{"compound": "orthorhombic La8(CN2)11I2", "space_group": "Imm2", "method": "r²SCAN+rVV10", "average volume per atom [Å³ per atom]": 15.7}
{"compound": "triclinic FeNbF6", "space_group": "P-1", "experimental value": "volume 14.52 Å³/atom (diffraction)", "method": "r2SCAN", "average volume per atom [Å³ per atom]": 14.4}
{"compound": "trigonal Cd4Br3Cl5", "space_group": "P-3m1", "method": "HSEsol", "average volume per atom [Å³ per atom]": 28.4}
{"compound": "trigonal La2Hf2Ta2N5", "space_group": "P-3m1", "method": "r2SCAN", "average volume per atom [Å³ per atom]": 14.0}
{"compound": "orthorhombic CuVO3", "space_group": "Cmcm", "method": "r2SCAN", "average volume per atom [Å³ per atom]": 13.8}
{"compound": "orthorhombic K2AuBi", "space_group": "Cmcm", "method": "PBE", "average volume per atom [Å³ per atom]": 36.9}
{"compound": "yellow-phase cesium tin iodide", "space_group": "Pnma", "experimental value": "volume 43.59 Å³/atom (300 K, diffraction)", "method": "r²SCAN+rVV10", "average volume per atom [Å³ per atom]": 43.4}
{"compound": "tetragonal magnesium gallate", "space_group": "P4122", "system": "spin polarisation off", "method": "r²SCAN+U", "average volume per atom [Å³ per atom]": 10.1}